the study of adsorption in HSE06+D4 (starting from r2SCAN's structures) run on Li6Ag5Cd in C2/m, No. 12, (10-1) face finished: E_ads(S) from HSE06+D4 = -1.71 eV
r²SCAN run on Ba3Ag3Cd2 in Cmcm, No. 63, (041) face finished: E_vac − EF = 2.4 eV
r²SCAN run on Tm3Co2Si3 in Cmcm, No. 63 finished: mass per unit volume = 8.48 g/cm³, decomposition energy (negative if stable) = -1 meV per atom, electronic density of states at the Fermi level N(EF) = 0.34 per eV per atom
r²SCAN run on BaFeF4 in Cmc21, No. 36, (041) face (remark: may be polar) finished: surface energy γ = 0.5 J/m2
a hybrid's calculation of manganese's light (HSE06 ΔSCF on r2SCAN+U's structure, scaled to measurement) run on NaCaAlSi2O7 in P21, No. 4 finished: Mn²⁺ emission energy = 2.061 eV
HSE06 run on Zr3SiO8 in I-42m finished: theoretical Eg^dir = 5.91 eV, mass per unit volume = 5.59 g/cm³, decomposition energy (negative if stable) = 55 meV per atom
r²SCAN run on LaGdO2 in R-3m, No. 166 finished: average volume per atom = 16 Å^3/atom
r2SCAN, against HSE06's band edges run on Lu2Ge2O7 in C2/m, No. 12, O-site vacancy (V(O)) finished: O vacancy donor level below the CBM = 2.80 eV, deepest defect energy level (above the VBM or below the CBM, whichever is closer) = 2.80 eV, acceptor ionization energy = 4.93 eV
the study of a defect (r2SCAN, against HSE06's band edges, with one trapped carrier's self-interaction removed) run on cubic perovskite SrSiO3, In dopant on a Si site (In(Si)) finished: defect formation energy E_f (EF at midgap, most favorable chemical potentials) = -0.23 eV
PBEsol run on Li2RhGa in F-43m, (110) surface finished: surface energy γ = 1.2 J/m2
r²SCAN run on Mo7Cr in R-3m, (12-32) surface finished: surface energy γ = 3.0 J/m2
r²SCAN run on TmTa2Fe9 in R-3m finished: K0 = 169 GPa
r2SCAN+rVV10 run on MgBe2Te3 in Cc, No. 9 finished: K0 = 52 GPa
r²SCAN run on TaCo4Al3 in I4/mmm, (100) surface finished: E_vac − EF = 4.7 eV
r²SCAN run on IrGe in Pnma, No. 62, (101) face finished: surface energy γ = 1.8 J/m2
r2SCAN+U run on V3MoO6 in R3 finished: largest local moment = 1.61 Bohr magnetons, saturation magnetization = 0.00 T, energy by which FM order is favored over the best competing order = -64 meV per magnetic atom
r²SCAN run on Ti4SiN2 in P63/mmc, No. 194, (20-23) face finished: surface energy γ = 2.1 J/m2
r²SCAN run on Ti15MoS32 in R-3m, No. 166 finished: mass per unit volume = 3.23 g/cm³, decomposition energy (negative if stable) = 41 meV per atom, cohesive energy (E_coh) = 4.97 eV per atom
r²SCAN run on RbCdBr3 in Pnma, No. 62, (110) face finished: VBM depth below vacuum = 6.4 eV
r²SCAN run on Ba7VW8O32 in P1, No. 1, (111) face finished: surface energy γ = 0.5 J/m2
r2SCAN+rVV10 run on TmNb2Al4 in I4/mmm, No. 139, (103) face finished: E_vac − EF = 3.9 eV
r²SCAN run on YGe2 in Cmmm, No. 65 finished: shear modulus G = 32 GPa, E-modulus = 85 GPa
r²SCAN run on Pd4Cu in I4/mmm, No. 139 finished: K0 = 180 GPa
HSE06 run on Ag2BeSiS4 in I-4, No. 82 finished: theoretical Eg^dir = 3.52 eV
r²SCAN run on ScCo2Ni2InSn2 in P-4m2, No. 115, (113) face finished: surface energy γ = 1.1 J/m2
PBE0 run on SrMg2(PO4)2 in P-3, No. 147, no spin finished: theoretical Eg^dir = 7.44 eV, mass per unit volume = 2.90 g/cm³
HSE06 run on Na2UO2(BO3) in Cmcm, No. 63 finished: largest local moment = 0.76 Bohr magnetons, saturation magnetization = 0.00 T, energy by which FM order is favored over the best competing order = -1 meV per magnetic atom
r²SCAN run on UZrC2 in R-3m, interstitial F finished: binding energy Eb of one inserted F atom = 1.79 eV, partial atomic volume of a single added F atom = 8.7 Å³, change in total magnetic moment of the cell on adding one F atom = 0.88 Bohr magnetons
r2SCAN+rVV10 run on Cd2ZnO3 in Imm2, (100) surface, atoms: as cut finished: semilocal ionisation potential IP = E_vac − EV = 5.37 eV, semi-local DFT electron affinity (EA) = 5.19 eV
r²SCAN run on MgSi64 in P-43m, no spin finished: E_f = 0.0 eV per atom
r²SCAN run on PdCd3 in I4/mmm finished: average volume per atom = 19 Å^3/atom
HSE06 run on Cs2SnP2 in Ibam, No. 72 finished: E_f = -0.4 eV per atom